DFT results

hcp V [P63/mmc, no. 194] | PBE | electronic density of states near the Fermi level (within about 0.2 eV) 1.806 states/eV per atom | ⟨vF⟩ 3.099 10⁵ m/s
InMnO3 [P63/mmc, no. 194], biaxially strained by -2.4% in the (0001) plane | HSE06 (remark: not the ground state) | net magnetization 0.80 Bohr magnetons per atom
HfWO4 [Pc] | PBE | V/N 11.7 Å^3/atom
Ga5AlAs6 [R3], +3.6% biaxial strain in the (0001) plane, other dimensions held | PBEsol | strain energy Es 29.58 meV/atom | average in-plane stress (tensile positive) 5.322 GPa
Na2CuF4 [P21/c, no. 14], +3% uniaxial deformation along [010] | PBE | V/N 13.1 Å^3/atom; vs observed: unstrained Na2CuF4 (P21/c): volume 12.26 Å³/atom (diffraction)
Si11C [Pm, no. 6], biaxially strained by +0.5% in the (001) plane | MACE-MPA-0 (machine-learned potential) | V/N 18.8 Å^3/atom
AlBAsSb [R3m], +0.75% biaxial strain in the (0001) plane | PET-OMat-S (machine-learned potential) (remark: doubtful: it relaxed to a cell whose proportions differ from the given one's by over 8%) | strain energy Es 0.127 meV/atom | average in-plane stress (tensile positive) 0.203 GPa
SrCaTi2O6 [I-42m, no. 121], (001)-plane biaxial strain: -4.5%, cell clamped out of plane | optB88-vdW | hole eff. mass (directional harmonic avg.) 0.893 m_0 | strain energy Es 65.18 meV/atom | average in-plane stress (tensile positive) -21.74 GPa
α-Cr2O3, biaxially strained by -0.5% in the (11-20) plane | PBE | calculated lowest direct band-gap energy E_dir 1.831 eV; vs observed: Cr2O3 (corundum, R-3c): smallest direct gap 3.2 eV (film, 300 K, UV-Vis-IR absorption)
Ge3Zr2TiO9 [Amm2, no. 38] | PBEsol | volumetric mass density 4.938 g/cc | nearest-neighbor distance averaged over all atoms 1.910 angstrom | unit-cell edge length a 3.913 angstrom | b 5.669 angstrom | unit-cell edge length c 17.95 angstrom | average distance from the Ge site to its first coordination shell 2.265 angstrom
ZrNbN2 [P4/mmm] | PBEsol | formation energy -1.58 eV/atom
wurtzite AlSb [P63mc], +2% biaxial strain in the (10-10) plane | PBE (remark: doubtful) | static k value 13.6; vs observed: unstrained AlSb (zincblende, F-43m): static permittivity 11
In5Cl9 [R-3c], +2.4% biaxial strain in the (0001) plane, other dimensions held | PBEsol | strain energy Es 2.700 meV/atom | average in-plane stress (tensile positive) 0.731 GPa
Zn8S2Se3Te3 [Pm, no. 6], (001)-plane biaxial strain: -4.5%, cell clamped out of plane | GLLB-SC | calculated E_gap 0.99 eV
spinel MgSc2S4, biaxially strained by -1.5% in the (001) plane | PET-OMat-S (machine-learned potential) | strain energy Es 2.319 meV/atom | average in-plane stress (tensile positive) -1.121 GPa
Al3B3N5Sb [Amm2, no. 38] | LAK | calculated E_gap 0.00 eV